{"formula": "ZrTiS3Se", "sg": "P3m1", "case": "+1% uniaxial strain along [11-20]", "xc": "r2SCAN+D3(BJ)", "volume [Å³ per atom]": 21.7}
{"formula": "Sc2PBr", "sg": "Fmmm, No. 69", "case": "at a pressure of 3 GPa", "xc": "r2SCAN", "volume [Å³ per atom]": 20.3}
{"formula": "silicon(IV) oxide", "sg": "P3121, No. 152", "case": "+1.2% isotropic strain within the (0001) plane", "xc": "rigid-ion Morse (force field)", "volume [Å³ per atom]": 13.0, "experiment": "unstrained SiO2 (P3121): volume = 12.62 Å³/atom (diffraction)"}
{"formula": "L12 TiPt3", "sg": "Pm-3m", "xc": "r2SCAN", "mean Fermi velocity [10⁵ m/s]": 2.851, "shear modulus (Hill average) [GPa]": 118.8, "Young's modulus (Hill average) [GPa]": 309.1, "elastic constant C11 [GPa]": 375.4, "elastic constant C12 [GPa]": 201.9, "elastic constant C44 [GPa]": 146.6}
{"formula": "sodium titanium chromium oxide (Na2TiCrO6)", "sg": "P4/mmm, No. 123", "xc": "r2SCAN", "volume [Å³ per atom]": 10.7}
{"formula": "zinc cadmium tin oxide (ZnCdSnO3)", "sg": "P4mm, No. 99", "xc": "MACE-MPA-0 (machine-learned potential)", "remark": "doubtful: it includes the strain energy of another functional's geometry", "energy of formation [eV per atom]": -1.09}
{"formula": "alpha-Ga2O3", "sg": "R-3c", "xc": "PBEsol", "remark": "without LO-TO splitting", "top optical phonon [cm⁻¹]": 669, "experiment": "Ga2O3 (corundum, R-3c): highest zone-centre phonon = 686.7 cm⁻¹ (film, Raman scattering)"}
{"formula": "mercury zinc sulfide (HgZnS2)", "sg": "P3m1, No. 156", "case": "+2.25% [1-100]/[11-20] shear strain", "xc": "PBEsol", "energy relative to the unstrained cell [meV/atom]": 0.706, "shear stress [GPa]": 0.457}
{"formula": "tantalum niobium oxide (TaNbO5)", "sg": "C2/m, No. 12", "case": "uniaxial [010] strain of -3.6%, laterally clamped", "xc": "PBEsol", "mean electron mass [electron masses]": 0.71}
{"formula": "lead mercury sulfide (PbHgS2)", "sg": "P-4m2, No. 115", "xc": "PET-OMat-S (machine-learned potential)", "remark": "without LO-TO splitting", "top optical phonon [cm⁻¹]": 227}
{"formula": "cesium lead tin bromide (Cs2PbSnBr6)", "sg": "P4/mmm, No. 123", "xc": "PBE", "calculated band gap [eV]": 1.10}
{"formula": "Al2NP", "sg": "Ima2", "xc": "PBEsol", "energy of formation [eV per atom]": -0.73}
{"formula": "sodium silver chloride (NaAgCl2)", "sg": "P3m1, No. 156", "xc": "PBEsol", "energy of formation [eV per atom]": -1.13}
{"formula": "HfTiVN3", "sg": "P-3m1", "case": "P-3m1 order with 0% unlike pairs", "xc": "PBEsol", "energy of formation [eV per atom]": -1.67}
{"formula": "HgCd2SeTe2", "sg": "P3m1, No. 156", "xc": "mBJ", "mean electron mass [electron masses]": 0.09}
{"formula": "cadmium zinc gallium oxide (CdZnGa4O8)", "sg": "F-43m, No. 216", "xc": "HSE06@PBE", "calculated smallest direct gap [eV]": 3.333}
{"formula": "silver copper oxide (AgCu3O8)", "sg": "Amm2, No. 38", "xc": "revPBE+D3(BJ)", "density of states within about 0.4 eV of the Fermi level [states/eV per atom]": 0.580}
{"formula": "chalcopyrite copper indium disulfide", "xc": "PBEsol", "remark": "doubtful: it includes the strain energy of another functional's geometry", "energy of formation [eV per atom]": -0.51, "experiment": "formation enthalpy = -221.7 kJ/mol"}
{"formula": "scandium vanadium germanide (ScVGe4)", "sg": "F222, No. 22", "case": "-0.5% isotropic strain within the (010) plane", "xc": "PBE", "lattice constant a [Å]": 5.072, "lattice constant b [Å]": 8.743, "lattice constant c [Å]": 8.884, "density [g/cm³]": 6.515, "mean distance to the nearest neighbour [Å]": 2.658, "shortest distance from V to its first shell of neighbours [Å]": 2.662}
{"formula": "TaVO5", "sg": "Pm", "case": "on the lattice of TaNbO5", "xc": "PBEsol", "mean distance to the nearest neighbour [Å]": 1.857, "mean distance from the V site to its 6 nearest neighbours [Å]": 1.977}
{"formula": "Ge3Si", "sg": "P3m1", "case": "+2.4% biaxial strain in the (0001) plane", "xc": "Tersoff (force field)", "volume [Å³ per atom]": 22.8}
{"formula": "SrCaPbTiO6", "sg": "I-4, No. 82", "xc": "PBEsol", "remark": "without LO-TO splitting", "top optical phonon [cm⁻¹]": 738}
{"formula": "niobium tungsten sulfide (NbW3S8)", "sg": "Imm2, No. 44", "xc": "WC", "remark": "doubtful: it includes the strain energy of another functional's geometry", "energy of formation [eV per atom]": -1.11}
{"formula": "LiNbO2", "sg": "P-3m1", "xc": "PBEsol", "density [g/cm³]": 5.245, "mean distance to the nearest neighbour [Å]": 2.037, "lattice constant a [Å]": 2.913, "lattice constant c [Å]": 22.73}